Simulation summary

We ran DD-r²SCANH on F$_{35}$N$_2$OP$_7$ (P3m1, #156) and found that its calculated band gap is 12.1 eV.
Measurements on MgMoO4 (C2/m) find an optical gap of 4.97 eV (the energy at which the edge's Urbach tails converge, from 100 to 500 K, by optical absorption, on a single crystal). We ran r²SCANh on β-MgMoO$_4$ (C2/m, #12) and found that its calculated band gap is 5.0 eV.
We ran PBEsol on O$_3$Zr$_4$ (R$\bar{3}$m, #166) and found that its calculated band gap is 0.0 eV.
When CuO$_4$Os (Cmmm, #65) is calculated with r2SCAN, the calculated band gap is 0.1 eV.
When Mg$_4$Pd$_5$Ti (Cmmm, #65) is calculated with r2SCAN, the calculated band gap is 0.0 eV.
We ran r²SCAN+U on F$_{16}$NbV$_7$ (Immm, #71) and found that its calculated band gap is 1.4 eV.
When BCaClN$_2$Sr (Pnma, #62) is calculated with r2SCAN, the calculated band gap is 3.5 eV.
When Li$_4$O$_{22}$PoTa$_7$ (R3, #146) is calculated with r²SCANh, the calculated band gap is 1.8 eV.
We ran r2SCAN on HfP$_2$ (Pnma, #62) and found that its calculated band gap is 0.0 eV.
We ran HSE06 on HfLu$_2$MgO$_6$ (R$\bar{3}$, #148) and found that its calculated band gap is 6.2 eV.
Measurements on Bi12TiO20 (I23) find a band gap of 3.1 eV (sillenite, single crystal). We ran G0W0 with spin-orbit coupling on Bi12TiO20 (I23) and found that its calculated band gap is 3.4 eV.
When GdHf$_2$N$_2$O$_4$Rb$_3$ (C2/m, #12) is calculated with HSE06, the calculated band gap is 3.1 eV.
We ran HSE06 on Al$_2$O$_{13}$V$_4$ (C2/m, #12) and found that its calculated band gap is 2.4 eV.
When Ca3Al2Hf2SiO12 (I4122) is calculated with HSE06, the calculated band gap is 6.5 eV.
We ran HSE06 on tetragonal As$_2$O$_5$ and found that its calculated band gap is 3.7 eV.
When beta-BrHfN (R$\bar{3}$m, #166) is calculated with DD-r²SCANH with spin-orbit coupling, the calculated band gap is 3.3 eV.
When Ca$_2$Ga$_2$LaO$_8$Y (P2$_1$/m, #11) is calculated with HSE06, the calculated band gap is 5.1 eV.
We ran r2SCAN on O$_9$Ru$_2$Sr$_4$ (P321, #150) and found that its calculated band gap is 1.4 eV.
When TiO2 (C2/m) is measured, the band gap is 3.0 eV (TiO2 (B), n-type). When O$_2$Ti(B) (C2/m, #12) is calculated with HSE06, the calculated band gap is 4.5 eV.
When Bi$_2$KLaO$_5$ (Pnma, #62) is calculated with HSE06, the calculated band gap is 3.0 eV.
Experimentally, Li2O4W (R-3) has an optical gap of 4.1 eV (direct allowed Tauc fit, UV-Vis Kubelka-Munk Tauc plot). We ran HSE06 on Li$_2$O$_4$W (I$\bar{4}$2d, #122) and found that its calculated band gap is 6.5 eV.
When Cu$_6$S$_2$Te (P1, #1) is calculated with r²SCAN+rVV10, the calculated band gap is 0.5 eV.
When HfNiS$_2$ (P3m1, #156) is calculated with HSE06 with spin-orbit coupling, the calculated band gap is 0.7 eV.
When Be$_2$CdTe$_4$Zn (Pc, #7) is calculated with HSE06, the calculated band gap is 2.8 eV.